Calculated properties

r²SCAN+D4 gives monoclinic Pr3P2 (C2/m) a volume of 30 A^3/atom.

r²SCAN+rVV10 gives triclinic RbH2I3O9 (P1) a volume of 14 A^3/atom. As measured, RbH2I3O9 (P1) has a volume of 15.07 Å³/atom (293 K, diffraction).

r2SCAN predicts that trigonal Pb3Sr9O2 (P-3m1) has a volume of 31 A^3/atom.

r²SCAN+rVV10 gives tetragonal AlU2C2 (I4/mmm) a volume of 16 A^3/atom.

r2SCAN gives tetragonal Co2CaP2 (I4/mmm) a volume of 14 A^3/atom.

r2SCAN gives tetragonal AgLiO (I4/mmm) a volume of 13 A^3/atom.

r²SCAN+rVV10 predicts that orthorhombic In5Ge (Cmmm) has a volume of 25 A^3/atom.

r2SCAN gives GaZr7N8 (Fm-3m) a volume of 12 A^3/atom.

r²SCAN+rVV10 gives tetragonal Li2CsPSe4 (I-42m) a volume of 27 A^3/atom.

r2SCAN gives monoclinic Sn7RhGa16O32 (Cm) a volume of 15 A^3/atom.

r²SCAN+rVV10 predicts that monoclinic Ga2Cu2Se3S (C2) has a volume of 21 A^3/atom.

r2SCAN predicts that monoclinic Cu4Ba3Sb4 (C2/m) has a volume of 27 A^3/atom.